Calculated properties

1. beta-Mo2N, +2.4% shear strain between [110] and [001]: SCAN density of states within about 0.2 eV of the Fermi level 0.654 states/eV per atom
2. TaS2 in Fmm2, no. 42, on the lattice of TaSe2: LDA density of states within about 0.2 eV of the Fermi level 0.898 states/eV per atom, mean Fermi velocity 2.213 10⁵ m/s
3. Sc2Cu2Ga in P4/mbm, no. 127, -1.2% uniaxial strain along [110]: PBEsol (remark: doubtful) density of states within about 0.2 eV of the Fermi level 0.724 states/eV per atom, energy relative to the unstrained cell 0.768 meV/atom
4. MoAu2 in P6/mmm, no. 191: PBEsol density of states within about 0.2 eV of the Fermi level 1.093 states/eV per atom, mean Fermi velocity 2.909 10⁵ m/s, spin polarisation near the Fermi level 10.52 %, largest spin moment on one atom 0.209 μB
5. WAu2 in P6/mmm, no. 191: optB86b-vdW density of states within about 0.2 eV of the Fermi level 0.997 states/eV per atom, mean Fermi velocity 2.816 10⁵ m/s
6. Fe6InGe in P4/mmm, no. 123, on the lattice of Fe6AlGe: PBEsol density of states within about 0.2 eV of the Fermi level 0.554 states/eV per atom, spin polarisation near the Fermi level -53.66 %, largest spin moment on one atom 2.305 μB
7. ordered Sb2S0.5Se2.5 in C2/m, no. 12: r2SCAN density of states within about 0.2 eV of the Fermi level 0.090 states/eV per atom
8. CoSe2 in C2/m, no. 12, at 9 GPa: WC density of states within about 0.2 eV of the Fermi level 0.307 states/eV per atom
9. RbCo2Se2 in I4/mmm, no. 139, on the lattice of CsCo2Se2: PBEsol density of states within about 0.2 eV of the Fermi level 0.832 states/eV per atom, spin polarisation near the Fermi level 37.92 %, largest spin moment on one atom 0.848 μB, magnetocrystalline anisotropy (positive for an easy axis) -0.250 meV/atom, magnetocrystalline anisotropy per volume (positive for an easy axis) -1.913 MJ/m³, orbital moment of the most magnetic element 0.018 μB; vs experiment: unstrained RbCo2Se2 (I4/mmm): ordered moment = 0.59 μB (single crystal, for Co, SQUID-VSM magnetisation)
10. Ag2CuSn2 in C2/m, no. 12, on the lattice of Ag2CuAl2: SOGGA density of states within about 0.2 eV of the Fermi level 0.288 states/eV per atom
11. ordered Zr0.5Ti0.5Se2 in P2/m, no. 10, -3% biaxial strain in the (001) plane: r²SCAN+D3(BJ) density of states within about 0.2 eV of the Fermi level 0.134 states/eV per atom, energy relative to the unstrained cell 12.30 meV/atom, mean in-plane stress, positive in tension -2.920 GPa
12. Rh2Pd3 in R-3m, no. 166, at 6 GPa: LDA density of states within about 0.2 eV of the Fermi level 1.689 states/eV per atom
13. Cu3Ag2In in C2, no. 5: r2SCAN density of states within about 0.2 eV of the Fermi level 0.272 states/eV per atom
14. Ti5Cd2 in C2/m, no. 12: TM density of states within about 0.2 eV of the Fermi level 1.320 states/eV per atom
15. ordered Ga0.5Al0.5Bi in P63mc, no. 186: r²SCAN+D3(BJ) (remark: doubtful) density of states within about 0.2 eV of the Fermi level 0.373 states/eV per atom
16. Y4PdGa3 in Imm2, no. 44: HSE06 density of states within about 0.2 eV of the Fermi level 0.498 states/eV per atom
17. ZrCo2Sb2 in P-3m1, no. 164: WC density of states within about 0.2 eV of the Fermi level 0.803 states/eV per atom
18. TiTaRe3 in Fmm2, no. 42, -1.2% biaxial strain in the (001) plane: mBEEF density of states within about 0.2 eV of the Fermi level 0.605 states/eV per atom
19. ZnHg2SSe2 in P3m1, no. 156, at 6 GPa: r2SCAN density of states within about 0.2 eV of the Fermi level 0.382 states/eV per atom
20. BaSrCaRuO6 in F-43m: r²SCAN+rVV10 (remark: not the ground state) density of states within about 0.2 eV of the Fermi level 0.434 states/eV per atom, spin polarisation near the Fermi level 100 %, largest spin moment on one atom 1.201 μB
21. MgCu2-type ZrFe2: MS-B86bl density of states within about 0.2 eV of the Fermi level 0.632 states/eV per atom, spin polarisation near the Fermi level -7.47 %, largest spin moment on one atom 2.094 μB; vs experiment: ordered moment = 2.11 μB (for Fe, leaving out a diffuse negative magnetisation, at 4.2 K, by polarised neutron diffraction, on a single crystal)
22. BaYRe4P4 in P4/mmm, at 3 GPa: HSE12s density of states within about 0.2 eV of the Fermi level 0.373 states/eV per atom, shear modulus (Hill average) 42.45 GPa, Young's modulus (Hill average) 115.4 GPa, elastic constant C11 319.9 GPa, elastic constant C12 79.41 GPa, elastic constant C13 82.67 GPa
23. Ir8Ni in I4/mmm, +2% biaxial strain in the (110) plane, other dimensions held: r2SCAN density of states within about 0.2 eV of the Fermi level 1.147 states/eV per atom, energy relative to the unstrained cell 26.50 meV/atom, mean in-plane stress, positive in tension 14.42 GPa
24. Au2CuSn in Fm-3m, no. 225, at 6 GPa: WC density of states within about 0.2 eV of the Fermi level 0.263 states/eV per atom, mean Fermi velocity 9.444 10⁵ m/s